| Crystal | Space group | Case | experimental value | Theory | V/N [A^3/atom] |
|---|---|---|---|---|---|
| WRu8 | I4/mmm | - | - | DFT (LDA) | 13.4 |
| TiAu6Ag | C2/m | - | - | EAM (force field) | 17.2 |
| GdCoPb5 | P4/mmm | - | - | DFT (r2SCAN) | 26.6 |
| Y2Ga2Ge2N | I4/mmm | at 7.5 GPa | - | DFT-PBEsol | 17.0 |
| Zr6W | R-3 | - | - | DFT (r2SCAN) | 22.0 |
| antimony pentachloride | P63/mmc | - | volume 31.50 Å³/atom (diffraction) | rev-vdW-DF2 | 31.3 |
| chalcopyrite zinc silicon arsenide | - | under uniaxial strain of +1.2% in the [001] direction | - | DFT-PBEsol | 21.5 |
| COSe | R3m | - | - | HSE06+D3 | 25.7 |
| V5W2Cr | I4/mmm | - | - | DFT (r2SCAN) | 13.6 |
| high-pressure clinoenstatite (magnesium metasilicate) | C2/c | ε_biax = +2% in the (100) plane | unstrained MgSiO3 (Pbca): volume 10.39 Å³/atom (diffraction) | DFT (r2SCAN) | 10.4 |
| HfZrSeS5 | Pm | - | - | r2SCAN+D3(BJ) | 21.1 |
| NbAgCu4 | F-43m | - | - | HISS | 13.5 |